1. HfPtGe (Pnma): HSE06 hybrid DFT calculated band-gap energy 0.00 eV
2. AgAl5 (Pmmm): optPBE-vdW electronic DOS in a window of about ±0.2 eV centered on the Fermi energy 0.382 states/eV per atom
3. Ca5SSe4 (Immm): r2SCAN meta-GGA E_f -2.35 eV/atom
4. CaO3 (Aea2): DFT (PBEsol) static dielectric constant κ 9.4
5. CaTaNO2 (P4mm): MS0 average volume per atom 13.6 Å3/atom
6. PbNb2GaSb2 (P-4m2): mBEEF electronic DOS in a window of about ±0.2 eV centered on the Fermi energy 0.396 states/eV per atom
7. WPtCuZn (F-43m): PET-OMAD-S (machine-learned potential) (remark: without LO-TO splitting) highest optical phonon frequency at Γ 180 cm^-1
8. RbBrCl2 (P63/mmc): PBEsol+D4 static dielectric constant κ 5.5
9. Ir (iridium) (R-3m): r2SCAN meta-GGA average volume per atom 14.2 Å3/atom; vs experimental value: Ir (Fm-3m): volume = 14.15 Å³/atom (diffraction)
10. CsHHfF6 (P1): r2SCAN meta-GGA (remark: doubtful: it includes the strain energy of another functional's geometry) E_f -3.30 eV/atom
11. L12-ordered Pt3Ni: DFT (PBEsol) average volume per atom 14.0 Å3/atom
12. In4GaAlP6 (P3m1): DFT (PBEsol) effective mass of electrons 0.11 m_e
13. In4Al3GaO12 (P-1): DFT (PBEsol) (remark: doubtful) hole effective mass mh* harmonically averaged over directions 2.610 m_e
14. KRb3Ag4Se4 (I4mm), +1.8% shear strain between [001] and [110]: HSE06 hybrid DFT calculated minimum direct band gap 1.388 eV, energy relative to the unstrained structure 0.312 meV per atom, shear component of the stress tensor 0.197 GPa
15. In5NP4 (R3m): GFN1-xTB (tight binding) average volume per atom 24.8 Å3/atom
16. Ta2Co3Ni (R-3m): SevenNet-l3i5 (machine-learned potential) average volume per atom 12.7 Å3/atom
17. TiIn (P4/mmm): r2SCAN meta-GGA electronic DOS in a window of about ±0.2 eV centered on the Fermi energy 0.704 states/eV per atom, avg. Fermi velocity vF 4.133 10⁵ m/s, GH 64.21 GPa, modulus of elasticity (Hill average) 160.5 GPa, c11 193.9 GPa, c12 55.55 GPa
18. SnPtS4 (P-3m1): DFT-LDA calculated minimum direct band gap 1.370 eV
19. ordered In0.6Al0.4P (I-4m2): DFT-LDA effective mass of electrons 0.19 m_e
20. Fe2PtPd (P4/mmm): r²SCAN+SOC electronic DOS in a window of about ±0.2 eV centered on the Fermi energy 0.626 states/eV per atom, largest atomic spin magnetic moment 3.231 μB, largest magnitude of the atomic orbital moment μL 0.092 μB
21. RhPt2Zn (Cmmm), (001) in-plane biaxial strain of -3%: HSE06 hybrid DFT electronic DOS in a window of about ±0.2 eV centered on the Fermi energy 0.558 states/eV per atom, avg. Fermi velocity vF 6.039 10⁵ m/s, energy relative to the unstrained structure 30.80 meV per atom, ⟨σ∥⟩ (tension positive) -12.84 GPa
22. InGaPAs (Pmm2): AFQMC E_coh 3.363 eV/atom
23. Pt3In (R-3m): PET-OMAD-S (machine-learned potential) average volume per atom 15.9 Å3/atom; vs experimental value: Pt3In (Pm-3m): volume = 15.86 Å³/atom (diffraction)
24. Mg5ZnO6 (P-4m2), P = 3 GPa: DFT (PBEsol) lowest q = 0 optical phonon frequency ν_opt (minus sign if imaginary) 126.6 cm^-1, κl,avg (300 K) 24.70 W/(m K), in-plane (⊥ c) lattice thermal conductivity at room temperature 23.59 W/(m K), lattice thermal conductivity in the c direction at room temperature 26.91 W/(m K), orientation-averaged phonon thermal conductivity at room temperature for isotopically pure material 25.88 W/(m K)